Compound  Space group  System  experimental value  Theory  Calculated VBM–CBM gap [eV]
AgSn4  I4/mmm  -  -  HSE06  0.00
Rh2CuAl4  P4/mmm  -  -  HSE12  0.00
K2PbHgCl6  R3  -  -  PBEsol  1.73
CdZnSSe  P63mc  -  Cd0.5Zn0.5S0.5Se0.5 (wurtzite, P63mc): band gap 2.45 eV (film, 300 K, optical transmission)  M05-2X  4.54
La6As2SbBi3  C2/m  -  -  TM  0.00
YScIn2N4  P2/m  -  -  r2SCAN0  3.84
Ag2CdO4  I41/a  -  -  LAK  1.15
Ba4MgSe5  R-3m  -  -  LDA  1.88
Mg2SbN  R-3m  -  -  HSE06  0.00
SrY3Zn2  P4/mmm  same cell size and shape as SrCa3Zn2  -  HSE03+SOC  0.00
V5Ni  P2/m  +1.5% biaxial (001) strain at constant perpendicular cell length  -  r2SCAN+rVV10  0.00
WN2 (tungsten dinitride)  P-6m2  (10-10)-plane biaxial strain: -1.2%  -  r2SCAN+SOC  1.07
YBi3Se4F4  P3m1  -  -  DD-RSH-CAM  2.62
ZnTe (zinc telluride)  P6422  -0.8% [1-100] uniaxial strain  unstrained ZnTe (zinc blende, F-43m): band gap 2.25 eV  HSE06  1.39
BeZn3Se4  Pm  -  -  WC  1.62
Sb2Se2Te  R-3m  -1% [0001] uniaxial strain  -  HSE06+D3(BJ)  0.49
NaInTe2  I-42d  -  -  TASK  2.63
Ga2NP  P-4m2  -  -  HSE06  1.39
ZnCdC2N4  R-3m  2/2 SL  -  r2SCAN  2.68
K2Na2OSe  P4mm  -1.6% biaxial strain in the (100) plane  -  r2SCAN+D4  2.44
La3ZnCd2  P4/mmm  same cell size and shape as La3ZnIn2  -  HSE06  0.00
CsNaMg2Sb2  P-3m1  -  -  sX-LDA  1.11
Li4Ge4AsP3  R3m  -  -  HSE06  0.72
CuNiCo4  F-43m  -  -  PBEsol+DMFT  0.00
CsCaTlF4  I4mm  -  -  WC  4.37
SiO2 (silicon dioxide)  P21/c  (100)-plane biaxial strain: +1.5%  unstrained SiO2 (quartz, P3121): band gap 9.0 eV (approximate)  LDA  6.35
hexagonal yttria  P-3m1  -  Y2O3 (cubic, Ia-3): band gap 5.6 eV  optB88-vdW  4.20
Ag4Cl3Br  I-42m  +0.75% [001] uniaxial strain  -  HSE06  2.63
ScAl4Sb5  I-4  -  -  HSE06  1.88
NbCo2  Immm  -  NbCo2 (MgCu2 type, Fd-3m): band gap 0 eV (a metal, no gap)  AM05  0.00
SrCaMg2  C2/m  -  -  HISS+SOC  0.00
PbHfO3  C2/m  -  PbHfO3 (perovskite, Pbam): band gap 3.4 eV (optical measurement)  BLYP  2.35